First-principles data

cesium gold sulfide (Cs₄Au₆S₅) (#157) was studied in PET-MAD-S 1.6 (machine-learned potential), where its atomic volume equals 33.2 Å^3/atom. When Cs4Au6S5 (P31m) is measured, the volume is 32.04 Å³/atom (diffraction). Pt2Pd4Ge2Si (Pm) was studied in PET-OMat-S (machine-learned potential), where its lowest optical-branch frequency at the BZ center (negative for an imaginary mode) equals 32.86 1/cm. vanadium tungsten carbide (VWC) (#31) (uniaxially strained by -0.8% along [100]) was studied in PBEsol, where its electronic DOS in a window of about ±0.2 eV centered on the Fermi energy equals 0.516 states/eV per atom, its strain energy E_s equals 0.999 meV/atom and its uniaxial stress σ (positive in tension) equals -3.371 GPa. Within PBEsol, double perovskite barium zinc tungstate (uniaxially strained by +2.4% along [110]) is found to have a direction-averaged optical dielectric constant of 4.988 and a n_avg (long-wavelength limit, mean over directions) of 2.233. Within PBEsol, indium gallium aluminum nitride (InGaAl₂N₄) (#8) (-1% (001) biaxial strain) is found to have a calculated band-gap energy of 1.70 eV. Within r²SCAN+D3(BJ), tantalum molybdenum sulfide (TaMo₃S₈) (#25) is found to have a lattice parameter a of 3.213 Å, a lattice constant b of 12.21 Å, a cell parameter along the c axis of 5.569 Å, a ρ of 5.513 g/cm³ and an average nearest-neighbor distance of 2.411 Å. Within rVV10, Ge₂V₂Te₅ (#164) ([11̄00]–[112̄0] shear strain: +4.5%) is found to have an electronic DOS in a window of about ±0.2 eV centered on the Fermi energy of 0.820 states/eV per atom, a degree of spin polarisation around E_F of 94.51 %, a maximum spin magnetic moment on a single atom of 2.019 μB, a strain energy E_s of 4.214 meV/atom and a shear component of the stress tensor of 1.057 GPa. InGaZnO4 (R3m) (+0.8% biaxial strain in the (0001) plane) was studied in PBE, where its lattice parameter a equals 3.388 Å, its cell parameter along the c axis equals 25.95 Å, its ρ equals 6.063 g/cm³, its average nearest-neighbor distance equals 2.015 Å, its shortest bond length from In to its first coordination sphere equals 2.224 Å and its distance from In to its farthest first-shell neighbor equals 2.230 Å. In experiments on InGaZnO4 (R-3m), the density is 6.1 g/cm³ (single crystal, epitaxial film, X-ray reflectivity). Within PBEsol, manganese copper fluoride (MnCuF₄) (#65) is found to have a formation energy from the elements of -1.94 eV per atom. Within SevenNet-l3i5 (machine-learned potential), a sheet of HfSnS2Se2 (+0.8% biaxial strain in its plane) is found to have a strain energy E_s of 1.106 meV/atom and a mean normal membrane stress (tension positive) of 0.531 N/m. Mg7V (I4/mmm) (+2.4% biaxial strain in the (110) plane) was studied in LDA, where its net magnetization equals 0.00 μB/atom. 10H-ZnS (P63mc) (-1.6% biaxial strain in the (0001) plane) was studied in Stillinger-Weber (force field), where its strain energy E_s equals 3.923 meV/atom and its mean in-plane normal stress in the tension-positive convention equals -2.231 GPa. dichromium tritelluride (Cr₂Te₃) (#148) was studied in r2SCAN (remark: doubtful: it includes the strain energy of another functional's geometry), where its formation energy from the elements equals -0.38 eV per atom. La-123 (LaBCO) was studied in PBE (remark: doubtful), where its electronic DOS in a window of about ±0.4 eV centered on the Fermi energy equals 0.327 states/eV per atom. Within PBE, barium strontium zirconium oxide (BaSr₂Zr₃O₉) (#164) is found to have a calculated minimum direct band gap of 3.539 eV. Ga₂AsCl (#31) (+2% (001) biaxial strain) was studied in GW (G0W0 from PBE), where its calculated minimum direct band gap equals 1.376 eV. zirconium mononitride (ZrN) (#194) (uniaxially strained by -0.5% along [0001]) was studied in SevenNet-0 (machine-learned potential) (remark: without LO-TO splitting), where its highest phonon wavenumber at q = 0 (without LO–TO splitting) equals 381 1/cm. the Nb-Mo compound NbMo (#221) (fixed WMo cell) was studied in PBE, where its average nearest-neighbor distance equals 2.747 Å and its average distance from the Nb site to its 8 nearest neighbors equals 2.747 Å. yttrium scandium gallium nitride (YSc₃Ga₂N₆) (#25) was studied in PBE, where its orientationally averaged effective hole mass (harmonic average) equals 0.446 m_e. InSb (Pmmn) was studied in CHGNet 0.3.0 (machine-learned potential), where its relative energy vs. the sphalerite-type polymorph equals 51.67 meV/atom. A sheet of TeMoO6 was studied in LDA (remark: doubtful), where its WF equals 9.62 eV. GeSnO₄ (#65) was studied in rigid-ion Morse (force field), where its atomic volume equals 10.6 Å^3/atom. Within PBE, HfTiSi4 (Amm2) is found to have a formation energy from the elements of -0.57 eV per atom. the Nb-Mo-Cu-Al compound Nb₃Mo₃CuAl (#146) ([112̄0]–[0001] shear strain: +2.4%) was studied in PBE, where its electronic DOS in a window of about ±0.2 eV centered on the Fermi energy equals 1.014 states/eV per atom, its strain energy E_s equals 2.825 meV/atom and its shear component of the stress tensor equals 2.345 GPa.